intermetallic Li2AuAgZn2 (P-6m2) / PBE / volume 16.2 Å³/atom
InSbPAs (Pmm2), biaxial ε_∥ = -1.5%, (010) plane / PBE / volume 23.9 Å³/atom
rubidium calcium vanadium oxide RbCaV3O9 (P-6c2) / PBE+U / volume 19.0 Å³/atom
scandium aluminum phosphide ScAl2P3 (P-6m2) / PBEsol / volume 16.7 Å³/atom
Mg3Zn5O8 (Pm) / SevenNet-0 (machine-learned potential) / volume 12.3 Å³/atom
hafnium tin oxide HfSn3O8 (C222) / SevenNet-l3i5 (machine-learned potential) / volume 14.2 Å³/atom
Al2B2N3Sb (P-6m2) / optB88-vdW / volume 14.4 Å³/atom
indium aluminum nitride In3AlN4 (Pm) / PBEsol / volume 14.0 Å³/atom
magnesium cadmium oxide Mg3CdO4 (Pm-3m), under 1.5 GPa / LDA / volume 10.3 Å³/atom
Ba2Sn2Se3Te3 (P-6m2), under 2 GPa / LAK / volume 32.9 Å³/atom
GeHf2O6 (C2) / MACE-MPA-0 (machine-learned potential) / volume 20.5 Å³/atom
barium platinum phosphide BaPtP (P2_13) / PBE / volume 24.4 Å³/atom
intermetallic LaY (P-6m2), biaxial ε_∥ = +3.6%, (0001) plane / PET-OMAD-S (machine-learned potential) / volume 34.1 Å³/atom
elemental silicon (Si) (Ia-3) / r2SCAN / volume 18.4 Å³/atom; vs measured: volume = 18.26 Å³/atom (diffraction)
GeSi2N4 (Pm), +1% biaxial strain in the (001) plane / GFN1-xTB (tight binding) / volume 12.0 Å³/atom
SrMg2As2 (P-3m1) / MACE-MPA-0+D3(BJ) (machine-learned potential) / volume 24.4 Å³/atom
Al3As2Sb (P3m1) / PBE+D3 / volume 25.2 Å³/atom
indium gallium aluminum antimonide In2Ga3AlSb6 (Pmm2), biaxial ε_∥ = -2.4%, (100) plane / PET-MAD-S 1.6 (machine-learned potential) / volume 30.0 Å³/atom
copper titanium sulfide Cu4TiS4 (I-42m), biaxial ε_∥ = -4.5%, (001) plane / PBEsol / volume 16.0 Å³/atom
NaIO2H2 (Cmcm) / PBEsol / volume 14.3 Å³/atom
gallium aluminum phosphide GaAlP2 (P-4m2), biaxial ε_∥ = +1.5%, (001) plane / PBE+D4 / volume 20.5 Å³/atom
Mn2SbPO6 (Cmcm) / PBE+U / volume 13.8 Å³/atom
intermetallic NdCd (Pm-3m), biaxial ε_∥ = +1%, (110) plane / PBEsol / volume 27.9 Å³/atom
ilmenite-type manganese metastannate, biaxial ε_∥ = +1.5%, (0001) plane / PET-OMat-S (machine-learned potential) / volume 12.8 Å³/atom; vs measured: unstrained MnSnO3 (R-3): volume = 12.02 Å³/atom (diffraction)
In3PAsSb (P3m1) / LDA / volume 28.9 Å³/atom
In3GaTe2Se2 (P3m1) / PET-OMAD-S+D3(BJ) (machine-learned potential) / volume 28.7 Å³/atom
MgZn2SeTe2 (P3m1) / r2SCAN / volume 28.1 Å³/atom
Ga2AlN2Sb (P3m1) / LDA / volume 15.5 Å³/atom
hafnium zirconium tungsten carbide Hf2Zr2WC5 (R-3m), biaxial ε_∥ = -0.5%, (0001) plane / PET-OMAD-S (machine-learned potential) / volume 11.8 Å³/atom
lead germanide PbGe5 (I-4m2) / PET-MAD-S 1.6 (machine-learned potential) / volume 26.0 Å³/atom
molybdenum tungsten oxide MoWO6 (P4mm) / PBEsol / volume 13.9 Å³/atom
sodium platinum silicide Na2PtSi2 (P-3m1) / r2SCAN / volume 28.6 Å³/atom